Simulation summary

1. zircon-type HfO₄Si: r2SCAN, quasi-harmonic to first order r2SCAN-calculated average linear thermal expansivity at T = 300 K 2.8 10⁻⁶/K, mean linear CTE (300–1000 K, r2SCAN) 3.9 10⁻⁶/K, r2SCAN Grüneisen parameter γ at 300 K 0.76, (∂P/∂T)_V at 300 K (r2SCAN) 1.93 MPa/K [experiment: linear thermal expansion coefficient = 3.6 10⁻⁶/K (298 to 1573 K, XRD)]
2. Al2Si2O7 (C2/c): r2SCAN, quasi-harmonic to first order r2SCAN-calculated average linear thermal expansivity at T = 300 K 2.1 10⁻⁶/K, mean linear CTE (300–1000 K, r2SCAN) 3.7 10⁻⁶/K, r2SCAN Grüneisen parameter γ at 300 K 0.37, (∂P/∂T)_V at 300 K (r2SCAN) 0.87 MPa/K, r2SCAN lattice thermal expansion coefficient (1/a)(da/dT) at 300 K 2.3 10⁻⁶/K, axial thermal expansivity along b at T = 300 K from r²SCAN 2.8 10⁻⁶/K